First-principles data

Ge2 Si1 (100) (space group C2/m, monoclinic), 5.9 Å thick hydrogen-passivated film; HSE06@PBE; electron affinity (EA): 2.77 eV
Ru-Ir compound RuIr, slab model of the (0001) surface, ~9 Å slab cut parallel to the {0001} planes of the hexagonal parent structure; DFT (LDA); average DOS within approximately ±0.2 eV of the Fermi level: 0.915 states/eV per atom
YNbO4 (yttrium niobium oxide) (space group P2/c, monoclinic), (001) surface plane, thickness t = 10.5 Å; PBE0@PBE; calculated energy band gap: 6.26 eV; vs measured: bulk YNbO4 (C2/c): band gap 4.1 eV
wurtzite ZnTe (11-20) (space group P63mc, hexagonal), thickness t = 6.5 Å; HSE06@PBE; ionization potential (IP): 5.99 eV; vs measured: ZnTe (F-43m): ionisation energy 5.79 eV
B1 Ge1 Li1 O4 (100) (space group I-4, tetragonal), thickness t = 11.4 Å; DFT-r2SCAN; electron affinity (EA): 3.63 eV
TaNb2N3 (tantalum niobium nitride) (space group R32, rhombohedral), (10-10) surface plane, thickness t = 4.4 Å; DFT-r2SCAN; surface energy per unit area: 3.31 J/m²
HfTiSiGe (space group Pm); DFT-PBE; average DOS within approximately ±0.4 eV of the Fermi level: 0.353 states/eV per atom
Na1 O2 Sb1 (001) (space group C2/c, monoclinic), thickness t = 6.6 Å; vdW-DF-cx; calculated lowest direct band-gap energy E_dir: 1.806 eV
Cd2ZnTe3 (cadmium zinc telluride) (space group P3m1, trigonal), (11-20) surface plane, thickness t = 4.6 Å; AM05; ionization potential (IP): 5.45 eV
B1 Cs1 O8 P2 Zn1 (space group P-1, triclinic), Ge at the P position (site 2 of 2), 1/4 substitution; DFT (LDA); net spin magnetization integrated over the cell: 1 μ_B; maximum site-projected spin moment: 0.198 μ_B
GeSiN2O (space group Cm), In substituting for Si, 1 in 6; vdW-DF-C09; net spin magnetization integrated over the cell: 1 μ_B; maximum site-projected spin moment: 0.202 μ_B
Cu1 Ga1 S1 Se1 (010) (space group Cc, monoclinic), thickness t = 11.5 Å; DFT (LDA); ionization potential (IP): 5.33 eV
C2 Ge1 Zn1 Zr4 (space group P-6m2, hexagonal), neutral Zn vacancy, calculated in a cell of 32 atoms; DFT-PBE; average DOS within approximately ±0.4 eV of the Fermi level: 0.513 states/eV per atom
SnGe2 (tin germanide) (space group P3m1, trigonal), (11-20) surface plane, 8.6 Å thick hydrogen-passivated film; DFT-PBEsol; ionization potential (IP): 4.45 eV
baddeleyite-type NbNO (space group P21/c, monoclinic), Cl at the O position, 1/8 substitution; DFT-PBE (remark: doubtful: it includes the strain energy of another functional's geometry); substitutional energy: 4.27 eV
Al1 As1 Ga2 Sb2 (space group P3m1, trigonal); DFT-r2SCAN; formation energy per atom: -0.29 eV per atom
Cu-Zn compound Cu2Zn (space group C2/m, monoclinic), (100) surface plane, thickness t = 15.7 Å; DFT-PBE; surface energy per unit area: 1.32 J/m²
B1 ScSb; DFT-PBE; mean atomic volume: 25.4 Å^3/atom; vs measured: volume 25.05 Å³/atom (diffraction)
ScTaGe4 (scandium tantalum germanide) (space group F222, orthorhombic), (110) surface plane, thickness t = 8.8 Å; DFT-r2SCAN; average DOS within approximately ±0.2 eV of the Fermi level: 0.505 states/eV per atom
rock-salt NaF; DFT-r2SCAN; calculated energy band gap: 6.92 eV; vs measured: band gap 12.0 eV (rock-salt, approximate)
beta-V2H (space group C2/m, monoclinic), Cr at the vanadium position, 1/24 substitution; DFT-PBE; substitutional energy: 0.18 eV
ZrSiC2 (space group Cm); DFT-PBEsol; avg. distance from Zr to its 4 NNs: 2.192 Å
IrPtGeSi (space group Pmn21), (100) surface, 7.2 Å film; DFT-PBEsol; average DOS within approximately ±0.2 eV of the Fermi level: 0.530 states/eV per atom
Sr3Ta2NbO9 (strontium tantalum niobium oxide) (space group P-3m1, trigonal); r2SCAN+rVV10; mean atomic volume: 13.0 Å^3/atom